Al2GaTl [P2/m]; GGA-PBEsol; volume 20.0 Å³ per atom
(100) Ir2MoZrSi2 surface [Pmn2_1], thickness t = 5.7 Å; GGA-PBEsol; work function 4.58 eV
alpha-quartz SiO2 [P3221], (0001) surface, 5.5 Å film; LDA; calculated band gap 3.62 eV [experiment: bulk SiO2 (quartz, P3121): band gap 9.0 eV (approximate)]
metacinnabar (HgS); LDA (remark: doubtful); shear modulus (Hill average) 13.76 GPa; Young's modulus (Hill average) 38.63 GPa; elastic constant C11 75.11 GPa; elastic constant C12 62.78 GPa; elastic constant C44 23.35 GPa; Poisson's ratio (Hill average) 0.404 [experiment: C11 81.3 GPa (cubic), C12 62.2 GPa (cubic), C44 26.4 GPa (cubic)]
C16 NiZr2; PW91; density of states within about 0.2 eV of the Fermi level 1.096 states/eV per atom
TeSe [C2]; GGA-PBEsol; volume 27.7 Å³ per atom
K4MgNi3F12 [Im-3m]; GGA-PBEsol (remark: not the ground state); hole mass (harmonic mean over directions) 1.220 m_e; largest spin moment on one atom 1.726 μB; energy of mixing from KNiF3 and KMgF3 in the Pm-3m structure -4.412 meV/atom
(110) SnHfO4 surface [I4_1/amd], thickness t = 9.6 Å; r²SCAN; electron affinity 4.89 eV
(001) orthorhombic NiGe surface, thickness t = 11.5 Å; GGA-PBEsol; mean distance to the nearest neighbour 2.332 Å; distance between the film's outermost nuclei 10.24 Å; shortest distance between two atoms 2.319 Å
fcc Th; TPSS; density of states within about 0.4 eV of the Fermi level 1.389 states/eV per atom
KCsHCl [P4mm]; r²SCAN; lattice constant a 4.414 Å; lattice constant c 7.007 Å
CdMgGe2As4 [I-4]; GGA-PBEsol; volume 24.8 Å³ per atom
SnSiO4 [I4_1md]; MACE-MPA-0 (machine-learned potential); highest zone-centre vibration of the computed cell 840.6 cm⁻¹
FeCoNi2 [Pmmm]; PET-OMat-S (machine-learned potential); bulk modulus 188 GPa
WMoTe2SSe [P1], Ta substituting for Mo (site 2 of 2), 1 in 4; rev-vdW-DF2; substitution energy -0.14 eV
anatase-type SnO2 [I41/amd], As substituting for O, 1 in 20; r²SCAN (remark: doubtful); calculated widest gap near the Fermi level 0.799 eV [experiment: undoped SnO2 (rutile, P42/mnm): band gap 3.54 eV (298 K, direct)]
AlGa3Ti4 [Pmmm], point defect Pb_{Ga} (site 1 of 3), 1-in-12 replacement; GGA-PBEsol (remark: doubtful); substitution energy 1.53 eV
AlBPN [P3m1]; GGA-PBE (remark: doubtful: the cell and its end members may not have kept one structure); energy of mixing from AlBN2 and AlBP2 in the P3m1 structure -184.7 meV/atom
FeI2 [P-3m1], sheet, 4 layers; rev-vdW-DF2 (remark: not the ground state); mean distance to the nearest neighbour 2.803 Å; height between the outermost atoms 23.42 Å; mean spacing of the layers 6.724 Å
MoGeSi [I4mm]; GGA-PBE; volume 14.4 Å³ per atom
B2 MnNi; MEAM (force field); volume 11.7 Å³ per atom [experiment: volume 13.23 Å³/atom (diffraction)]
(10-10) NiAs-type CrSb surface, thickness t = 13.9 Å; LDA; work function 4.93 eV
rocksalt YN; SevenNet-l3i5 (machine-learned potential); volume 14.9 Å³ per atom [experiment: volume 14.65 Å³/atom (diffraction)]
FeCo [Cmmm]; GGA-PBEsol; lattice constant a 2.789 Å; lattice constant b 4.001 Å; lattice constant c 3.956 Å; density 8.634 g/cm³; mean distance to the nearest neighbour 2.420 Å; shortest distance between two atoms 2.420 Å [experiment: FeCo (phase not stated): density 8031 kg/m³, or 8.031 g/cm³]